{"compound": "C15 Laves phase TaV₂", "method": "PET-MAD-S 1.6 (machine-learned potential)", "longitudinal speed of sound in a polycrystal [km/s]": 5.127, "transverse speed of sound in a polycrystal [km/s]": 2.736, "elastic Debye temperature [K]": 369.7, "experiment": "Debye temperature 295 K (polycrystal, from elastic constants, resonant ultrasound spectroscopy)"}
{"compound": "tetragonal SrMgCoGa₂", "space_group": "P4/mmm", "method": "HISS", "remark": "doubtful", "largest spin moment on one atom [μB]": 1.273}
{"compound": "monoclinic Zn₂C₃", "space_group": "C2/m", "method": "PET-OMat-S (machine-learned potential)", "remark": "doubtful", "bulk modulus [GPa]": 125}
{"compound": "Au3GaTe2Se2", "space_group": "Cm", "system": "2 + 2 superlattice", "method": "PET-OMat-S (machine-learned potential)", "bulk modulus [GPa]": 57}
{"compound": "CuAgAlFeS4", "space_group": "P2", "system": "2 + 2 superlattice", "method": "SevenNet-l3i5 (machine-learned potential)", "remark": "not the ground state", "volume [Å³/atom]": 20.2}
{"compound": "inverse Heusler Fe₂CoGa", "method": "RPA@PBEsol", "remark": "doubtful: it includes the strain energy of another functional's geometry", "energy of formation [eV/atom]": -0.16}
{"compound": "tetragonal Zn₂Cd₂S₂SeTe", "space_group": "P-4", "system": "superlattice period 2 + 2", "method": "DFT-r2SCAN", "energy of formation [eV/atom]": -0.75}
{"compound": "VMoSe2Te2", "space_group": "P3m1", "method": "rev-vdW-DF2", "density of states within about 0.4 eV of the Fermi level [states/eV per atom]": 0.429, "spin polarisation near the Fermi level [%]": -20.14, "largest spin moment on one atom [μB]": 0.791}
{"compound": "monoclinic NbMoAs₂", "space_group": "C2", "system": "superlattice period 3 + 3", "method": "DFT-PBEsol", "bulk modulus [GPa]": 190}
{"compound": "Fe3Pt4Ni", "space_group": "I4/mmm", "method": "rVV10", "density of states within about 0.4 eV of the Fermi level [states/eV per atom]": 0.912, "spin polarisation near the Fermi level [%]": -42.21, "largest spin moment on one atom [μB]": 3.156, "magnetocrystalline anisotropy (positive for an easy axis) [meV/atom]": 0.843, "magnetocrystalline anisotropy per volume (positive for an easy axis) [MJ/m³]": 9.516, "orbital moment of the most magnetic element [μB]": 0.077}
{"compound": "rhombohedral ZrWSe₄", "space_group": "R3m", "system": "superlattice period 2 + 2", "method": "r²SCAN+rVV10", "density of states within about 0.4 eV of the Fermi level [states/eV per atom]": 0.241, "shear modulus (Hill average) [GPa]": 24.62, "Young's modulus (Hill average) [GPa]": 62.29, "elastic constant C11 [GPa]": 146.8, "elastic constant C12 [GPa]": 56.13, "elastic constant C13 [GPa]": 9.64}
{"compound": "monoclinic Pb₃SnTe₄", "space_group": "C2/m", "method": "DFT-r2SCAN", "volume [Å³/atom]": 34.3}
{"compound": "tetragonal ScCu₂Ag₂Sn", "space_group": "P-4m2", "system": "superlattice period 2 + 2", "method": "DFT-r2SCAN", "density of states within about 0.4 eV of the Fermi level [states/eV per atom]": 0.406}
{"compound": "monoclinic La₂Ir₃NiAs₂P₂", "space_group": "P2", "system": "superlattice period 2 + 2", "method": "MACE-MPA-0 (machine-learned potential)", "volume [Å³/atom]": 18.0}
{"compound": "tetragonal zinc thiogallate", "space_group": "P-42m", "method": "DFT-HSE06", "density [g/cm³]": 3.774, "lattice constant a [Å]": 5.196, "lattice constant c [Å]": 5.428, "mean distance from S to its 3 nearest neighbours [Å]": 2.312, "experiment": "ZnGa2S4 (thiogallate, I-4): density 3.8 g/cm³"}
{"compound": "orthorhombic Ni₂CuSn", "space_group": "Amm2", "method": "vdW-DF-cx", "density of states within about 0.4 eV of the Fermi level [states/eV per atom]": 0.592}
{"compound": "phi-AgIn₂", "space_group": "I4/mcm", "method": "r²SCAN-L", "remark": "doubtful: it includes the strain energy of another functional's geometry", "energy of formation [eV/atom]": -0.02}
{"compound": "monoclinic Ca₂HfTiSb₄", "space_group": "P2₁/m", "system": "superlattice period 2 + 2", "method": "vdW-DF", "remark": "doubtful: it includes the strain energy of another functional's geometry", "energy of formation [eV/atom]": -0.71}
{"compound": "trigonal Sr₂MnZnO₂SeS", "space_group": "P3m1", "system": "superlattice period 2 + 2", "method": "DFT-r2SCAN", "density [g/cm³]": 4.451, "mean distance to the nearest neighbour [Å]": 2.186, "lattice constant a [Å]": 4.007, "lattice constant c [Å]": 23.54, "mean distance from S to its 3 nearest neighbours [Å]": 2.464, "mean distance from Se to its 3 nearest neighbours [Å]": 2.528}
{"compound": "tetragonal Pd₂Al", "space_group": "I4/mcm", "method": "HSE12s", "density of states within about 0.4 eV of the Fermi level [states/eV per atom]": 0.283}
{"compound": "monoclinic Mn₂Pd₄SiGe", "space_group": "C2/m", "system": "superlattice period 2 + 2", "method": "MACE-MPA-0 (machine-learned potential)", "shear modulus (Hill average) [GPa]": 42.73, "Young's modulus (Hill average) [GPa]": 115.0, "Poisson's ratio (Hill average)": 0.346, "longitudinal speed of sound in a polycrystal [km/s]": 4.534, "transverse speed of sound in a polycrystal [km/s]": 2.202, "elastic Debye temperature [K]": 298.8}
{"compound": "orthorhombic V₅Cr", "space_group": "Cmmm", "method": "MACE-MPA-0 (machine-learned potential)", "energy of formation [eV/atom]": -0.03}
{"compound": "monoclinic Hg₂Mg₄S₂Te₃Se", "space_group": "Cm", "method": "DFT-PBEsol", "energy of formation [eV/atom]": -0.75}
{"compound": "Hf2SiGeO8", "space_group": "P2/c", "system": "2 + 2 superlattice", "method": "DFT-HSE06", "energy of formation [eV/atom]": -3.07}